First-principles data

With HSE06 hybrid DFT, we obtain for a phosphorus-on-sulfur substitution (P_S) (site 2 of 3) in GaInS₃ (P6₁, no. 169) (1 in 18) a computed max. energy gap near EF of 1.605 eV, a computed HOMO-LUMO energy gap ΔEHL of 1.605 eV, a total spin magnetic moment of the cell of 1 μ_B and a largest local magnetic moment (spin contribution) of 0.440 μ_B. In experiments on undoped GaInS3 (P61), the band gap is 2.73 eV (imaging spectroscopic ellipsometry).

Calculations on a neutral Hf-on-V antisite in HfZrV4 (F-43m) (24-atom cell, from the pure elements) with DFT-LDA (remark: doubtful: it includes the strain energy of another functional's geometry) yield an energy of formation of 0.15 eV.

With HSE06 hybrid DFT, we obtain for the (110) surface of ZrPtIn (F-43m) (4.5 Å film) an electron work function of 4.31 eV.

Calculations on a neutral O interstitial in Nb3Pd2 (I4/mmm) (25-atom cell) with r2SCAN meta-GGA yield a maximum displacement of a host atom from its unrelaxed position of 0.137 Å.

With r²SCAN+rVV10+SOC, we obtain for TeAsI (P2₁/m, no. 11) an average electron effective mass of 0.26 m₀.

Calculations on the neutral copper interstitial (Cuᵢ) in Cd₅S₂Se₂Te (P1, no. 1) (30-atom cell, from the pure elements) with r2SCAN meta-GGA yield an energy of formation of 1.96 eV.

Calculations on a bromine-on-sulfur substitution (Br_S) in 3R β-CuCNS (1 in 8) with r2SCAN meta-GGA yield a substitutional energy of 3.36 eV.

Calculations on Ti substituting for Bi (site 2 of 2) in Ca2Bi2O7 (Imma) (1 in 8) with HSE06 hybrid DFT yield a computed max. energy gap near EF of 1.388 eV, a computed HOMO-LUMO energy gap ΔEHL of 0.566 eV, a total spin magnetic moment of the cell of 1 μ_B and a largest local magnetic moment (spin contribution) of 0.239 μ_B.

With DFT (PBEsol), we obtain for Ga₆PNAs₃Sb (Pm, no. 6) a bulk modulus of 74 GPa.

With rev-vdW-DF2, we obtain for a neutral Sr vacancy in SrMg2Rh2 (P4/mbm) (30-atom cell, from the pure elements) (remark: doubtful: it includes the strain energy of another functional's geometry) an energy of formation of 0.92 eV.

Calculations on the (100) surface of Ca6GaAl (I4/mmm) (5.2 Å film) with r2SCAN meta-GGA yield a surface energy σ of 0.58 J/m2.

Calculations on a neutral vacancy on the yttrium sublattice (V_Y) (11-fold site) in NiY₆Sb₂ (P6̄2m, no. 189) (27-atom cell) with r2SCAN meta-GGA (remark: doubtful) yield a total spin magnetic moment of the cell of 11.02 μ_B.

With DFT (PBEsol), we obtain for a zinc-on-indium substitution (Zn_In) in TiIn₃Sc₃Se₈ (R3̄m, no. 166) (1 in 6) a computed HOMO-LUMO energy gap ΔEHL of 0.000 eV.

Calculations on a neutral Cu vacancy in Ti2Pt2Cu2InAl (P-4m2) (32-atom cell) with r²SCAN+SOC yield an electronic density of states near the Fermi level (within about 0.4 eV) of 0.437 states/eV per atom.

Calculations on Ba substituting for Sr in SrNi2Si2N (I4/mmm) (1 in 5) with HSE06 hybrid DFT yield an electronic density of states near the Fermi level (within about 0.4 eV) of 0.257 states/eV per atom.

With HSE06 hybrid DFT, we obtain for a neutral vacancy on the vanadium sublattice (v_V) in VMoCr₂O₆ (R3, no. 146) (40-atom cell) an electronic density of states near the Fermi level (within about 0.4 eV) of 0.009 states/eV per atom, a total spin magnetic moment of the cell of 9 μ_B and a largest local magnetic moment (spin contribution) of 2.504 μ_B.

With MS-PBEl, we obtain for Al₇RhCoCu₂ (C2, no. 5) (remark: doubtful: it includes the strain energy of another functional's geometry) an E_mix (ref. Cu₂Co₂Al₇ and Cu₂Rh₂Al₇, both C2/m) of 4.762 meV atom⁻¹.

With HSE06 hybrid DFT, we obtain for a neutral vacancy on the nitrogen sublattice (V_N) in AuSr₆N (C2/m, no. 12) (32-atom cell, from the pure elements) (remark: doubtful: it includes the strain energy of another functional's geometry) an energy of formation of 1.24 eV.

Calculations on CdMg₃S₃Se (Pmmm, no. 47) with HSE06 hybrid DFT yield an average electron effective mass of 0.28 m₀.

Calculations on PbCaBa(101) (P4/nmm, no. 129) (4.4 Å film) with HSE06 hybrid DFT yield a computed lowest direct bandgap of 0.458 eV.

Calculations on a hafnium-on-zirconium substitution (Hf_Zr) in Zr₂FeAgF₁₁ (C2/m, no. 12) (1 in 4) with DFT (PBEsol) yield a total spin magnetic moment of the cell of 8 μ_B and a largest local magnetic moment (spin contribution) of 3.507 μ_B.

With HSE06 hybrid DFT, we obtain for Cu₂MgSiS₃Se (Cm, no. 8) a volume of 19.6 Å3/atom.

With r2SCAN meta-GGA, we obtain for Ca₂SF₂ (P3̄m1, no. 164) a formation energy per atom of -3.50 eV per atom.

With HISS, we obtain for a neutral vacancy on the bismuth sublattice (V_Bi) (next to 6 Au and 1 Ge) in Au₄GeBi₂ (P2₁/m, no. 11) (28-atom cell) an electronic density of states near the Fermi level (within about 0.4 eV) of 0.333 states/eV per atom.

With HSE12s, we obtain for Al₃Cu₂PtZr₃ (P6̄2m, no. 189) a computed VBM–CBM gap of 0.00 eV.

Calculations on Sr2PbSnO6 (P21/c) with r2SCAN meta-GGA yield an average electron effective mass of 0.49 m₀.

With WC, we obtain for TaLaBa₂O₆ (C2/m, no. 12) a volume of 16.0 Å3/atom.

With BEEF-vdW, we obtain for a film with its surfaces parallel to the (101̄0) planes of In₂MgAs₂ (about 10 Å thick (on the ordered crystal's own axes), with Tl for the outermost In) an electron work function of 4.57 eV.

Calculations on Ni₂PtCo₂ (C2/m, no. 12) with HSEsol yield a net magnetic moment μ of 1.21 μB per atom.

Calculations on neutral antisite indium on the antimony sublattice (In_Sb) (next to 4 In) in AlIn₃As₂Sb₂ (Pmm2, no. 25) (32-atom cell) with B1WC (remark: doubtful: the step to a band edge, which was taken from another method's bands, may not hold here) yield a computed HOMO-LUMO energy gap ΔEHL of 0.000 eV.

Calculations on a lithium-on-aluminum substitution (Li_Al) in Heusler AlCu₂Ti (1 in 8) with r2SCAN meta-GGA (remark: doubtful: it includes the strain energy of another functional's geometry) yield a substitutional energy of 1.12 eV.

With r2SCAN meta-GGA, we obtain for cubic Sn₃Y(111) (10.7 Å film) a mean nearest-neighbour distance of 3.135 Å, a distance between the top and bottom atomic planes of the slab of 8.306 Å and a smallest interatomic separation of 3.116 Å.